First-principles data

Calculations on In2Ga3N5 [C2, no. 5] (-2% uniaxial strain along [010]) with GFN1-xTB (tight binding) yield a volume of 14.3 Å³/atom. Calculations on CdHgSTe [Pmm2, no. 25] with DFT-r2SCAN (remark: doubtful: the gap is so narrow that the bands may be inverted) yield a hole effective mass (harmonic mean over directions) of 0.077 m₀. Calculations on Pb3C2Ge [P3m1, no. 156] with DFT-PBEsol yield a D(E) averaged from about 0.4 eV below to about 0.4 eV above EF of 0.239 states/eV per atom. Calculations on L12 Cu3Au [Pm-3m] with AM05 yield an elastic modulus C44 of 94.34 GPa, a Poisson's ratio (Hill) of 0.365, a speed of sound (longitudinal, polycrystalline) of 4.360 km s⁻¹, a transverse elastic wave velocity in the polycrystal of 2.008 km s⁻¹ and an elastic Debye temperature θD of 288.1 K. In experiments on it, the C44 is 66.3 GPa (single crystal) and the Debye temperature is 284 K. Calculations on CdSn5O6 [Cm] (at 10 GPa) with r2SCAN+D3(BJ) yield a volume of 14.5 Å³/atom. Calculations on HfVSe4 [P-3m1, no. 164] (+1% biaxial strain in the (0001) plane) with DFT-PBE yield a theoretical bandgap energy of 0.00 eV. Calculations on TaNbMo2O11 [R3m, no. 160] with PBE+D3(BJ) yield a formation energy per atom of -2.33 eV per atom. Calculations on GaIn2AsSb2 [Imm2, no. 44] with DFT-r2SCAN yield a mass density of 5.563 g/cm³, a mean NN distance of 2.622 Å, a lattice constant a of 4.421 Å, a cell length b of 13.33 Å, a lattice parameter c of 6.257 Å and a ⟨d⟩ from the In site to its 4 NNs of 2.773 Å. Calculations on Mn6RuPd [P-6m2, no. 187] with MACE-MPA-0 (machine-learned potential) yield a softest optical mode frequency at q = 0 (negative if unstable) of 87.63 cm^-1. With DFT-PBE, we obtain for Sc2AlGaO6 [Cm, no. 8] (+1.2% biaxial strain in the (010) plane) a volume of 11.5 Å³/atom. With DFT-PBEsol, we obtain for MnZnHf2O6 [R3, no. 146] a maximum site-projected spin moment of 4.342 μB. Calculations on Ir3NiGe2Si2 [Pm, no. 6] with PET-OMat-S (machine-learned potential) yield a formation energy per atom of -0.48 eV per atom. Calculations on zinc blende manganese mononitride [F-43m, no. 216] with DFT-PBEsol yield an average Fermi velocity of 1.427 10⁵ m/s. Calculations on cubic indium mononitride (-4.5% biaxial strain in the (001) plane, other dimensions held) with DFT (LDA) (remark: without LO-TO splitting) yield a highest phonon wavenumber at q = 0 (without LO–TO splitting) of 560 cm^-1. When InN (F-43m) is measured, the highest zone-centre phonon is 457 cm⁻¹ (film, Raman scattering). With CHGNet 0.3.0 (machine-learned potential), we obtain for Fe5Si3 [P63/mcm, no. 193] (+1% biaxial strain in the (0001) plane) an E_strain of 1.544 meV atom⁻¹ and a mean in-plane stress (negative in compression) of 2.170 GPa. Calculations on common salt (NaCl) with DFT-PBEsol yield a static relative permittivity of 6.0. Experimentally, it has a static permittivity of 6.2. Calculations on Bi5Sb3 [R3m, no. 160] (at 4.5 GPa) with PBE+rVV10L yield a volume of 31.0 Å³/atom. With DFT-r2SCAN, we obtain for Cs3CuS [P63/mmc] (on the lattice of Cs3AgS) a theoretical bandgap energy of 1.92 eV. With DFT-PBE, we obtain for Er4Ni3B6 [R-3m, no. 166] a lattice constant a of 5.281 Å and a lattice parameter c of 22.04 Å. With DFT-PBEsol, we obtain for LiCu4PAs2 [P4/mmm, no. 123] (at 8 GPa) a lattice constant a of 3.403 Å, a lattice parameter c of 11.24 Å, a mass density of 5.637 g/cm³, a mean NN distance of 2.325 Å, a shortest As–neighbor distance in the first coordination shell of 2.320 Å and a longest As–X distance (X = first-shell neighbor) of 2.413 Å. With DFT-PBE, we obtain for Cd5S2Se2Te [I-4m2, no. 119] a mass density of 5.143 g/cm³, a mean NN distance of 2.654 Å, a lattice constant a of 4.381 Å, a lattice parameter c of 30.67 Å and a ⟨d⟩ from the Cd site to its 4 NNs of 2.677 Å. With LAK, we obtain for HfZrV2Si4 [Pmm2] (at 10 GPa) a D(E) averaged from about 0.2 eV below to about 0.2 eV above EF of 0.400 states/eV per atom. Calculations on GeScSbSe4 [I-4m2, no. 119] with DFT-r2SCAN yield a volume of 24.9 Å³/atom. With SevenNet-0 (machine-learned potential), we obtain for BaTi2SnO6 [Fm-3m] a formation energy per atom of -2.67 eV per atom. Calculations on barium monosulfide (BaS) [P63/mmc, no. 194] (started as wurtzite) with DFT-r2SCAN yield an energy relative to the rock-salt phase of 136.7 meV atom⁻¹. Calculations on ScGaAl2O6 [R32, no. 155] (R32 order with 75% unlike pairs) with DFT-PBEsol yield a relative energy vs. R3 ordering of 2.086 meV atom⁻¹. Calculations on Cd2AsBr [P3m1] (+1% biaxial strain in the (0001) plane) with MACE-MPA-0+D3(BJ) (machine-learned potential) (remark: without LO-TO splitting) yield a highest phonon wavenumber at q = 0 (without LO–TO splitting) of 204 cm^-1. Calculations on VSiC2 [P3m1, no. 156] with DFT-r2SCAN yield a D(E) averaged from about 0.2 eV below to about 0.2 eV above EF of 0.372 states/eV per atom, a Hill-averaged shear modulus GH of 106.5 GPa, a VRH Young's modulus of 274.9 GPa, an elastic modulus C11 of 402.3 GPa, an elastic modulus C12 of 124.0 GPa and an elastic modulus C13 of 129.2 GPa. With DFT-HSE06, we obtain for KLaMoO4 [P4/nmm] a theoretical bandgap energy of 0.00 eV. Calculations on W3Mo2N5 [Amm2, no. 38] (-0.8% biaxial strain in the (100) plane) with DFT-PBEsol yield a lattice constant a of 2.871 Å, a cell length b of 2.820 Å, a lattice parameter c of 24.46 Å, a mass density of 13.65 g/cm³, a mean NN distance of 2.161 Å and a shortest N–neighbor distance in the first coordination shell of 2.146 Å. Calculations on K4ZnAs2 [R-3m] with PET-MAD-S 1.6 (machine-learned potential) yield an incompressibility of 17 GPa. With DFT (LDA), we obtain for Ti3VO8 [Cmmm, no. 65] (started as Cmmm (form 1)) (remark: doubtful) a D(E) averaged from about 0.4 eV below to about 0.4 eV above EF of 0.298 states/eV per atom and a spin polarization near the Fermi level of 76.32 %.